AlGa2N3 (Imm2), (100) surface, 4.7 Å film by HSE06@PBE -> calculated band gap 2.5 eV; vs experiment: AlGa2N3 (alloy, P63mc): band gap = 4.09 eV (film, photoluminescence peak)
Nb6PbSi (Pm-3, #200) by r2SCAN -> calculated band gap 0.0 eV
Li2PdH4 (I4/mmm, #139), (101) facet, 7.4 Å slab by SCAN -> calculated band gap 2.3 eV
TiPdGe (P-62m, #189), (10-10) facet, 18.9 Å slab by PBEsol -> calculated band gap 0.0 eV
TaSnS2Se2 (P2/m) by PBEsol -> calculated band gap 0.0 eV
Mn3TiNb2P6 (P-31m) by PBE -> calculated band gap 0.0 eV
alpha-quartz GeO2, (0001) facet, 7.7 Å slab by HSE06 -> calculated band gap 4.2 eV; vs experiment: bulk GeO2 (hexagonal, quartz type, P3121): band gap = 6.6 eV
HfPtGe2 (Pmn21, #31), (100) facet, 3.9 Å slab by r2SCAN -> calculated band gap 0.0 eV
Sr2Ca2Al6O13 (Fmm2) by PBE0@PBE -> calculated band gap 5.9 eV
LiI (Fm-3m) by HSE06@PBE -> calculated band gap 5.3 eV; vs experiment: band gap = 6.1 eV (rock salt, mostly low-temperature values)
Au (I4/mmm, #139), (001) facet, 10.1 Å slab by LDA -> calculated band gap 0.0 eV; vs experiment: bulk Au (phase not stated): band gap = 0 eV (a metal, no gap)
C40 MoSi2, (0001) facet, 8.8 Å slab by LDA -> calculated band gap 0.0 eV
KCaCO3F (P-6m2, #187), (11-20) facet, 12.9 Å slab by HSE06 -> calculated band gap 5.5 eV
alpha-Ta2C (P-3m1, #164), (10-10) facet, 5.4 Å slab by PBEsol -> calculated band gap 0.0 eV; vs experiment: bulk Ta2C (P-3m1): band gap = 0 eV (a metal, no gap)
wurtzite ZnO (P63mc), (10-10) surface, 11.4 Å film by HSE06@PBE -> calculated band gap 2.5 eV; vs experiment: bulk ZnO (adamantine, P63mc): band gap = 3.3 eV (300 K)
C54 TiSi2 (Fddd), (010) surface, 12.3 Å film by PBE -> calculated band gap 0.0 eV; vs experiment: bulk TiSi2 (Fddd): band gap = 0 eV (a metal, no gap)
Ta2WS6, two-dimensional structure by r2SCAN -> calculated band gap 0.0 eV
TiCrSb2 (P-3m1, #164), (11-20) facet, 8.1 Å slab by PBEsol -> calculated band gap 0.0 eV
Cs3RbCl4 (Pm-3m, #221) by PBEsol+D3 -> calculated band gap 4.7 eV
Zn3CdTe4 (P-43m, #215) by r2SCAN -> calculated band gap 1.5 eV
GaAl2As3 (Imm2, #44) by HSE06@PBE -> calculated band gap 2.1 eV
WS2 (P63/mmc, #194), two-dimensional structure, number of layers: 2 by SCAN -> calculated band gap 1.5 eV; vs experiment: WS2 (monolayer, P63/mmc): optical gap = 1.97 eV (monolayer, photoluminescence)
YLuV2O8 (I-4, #82) by HSE06 -> calculated band gap 4.2 eV
orthorhombic NiGe (Pnma, #62), (100) facet, 5.3 Å slab by PBE -> calculated band gap 0.0 eV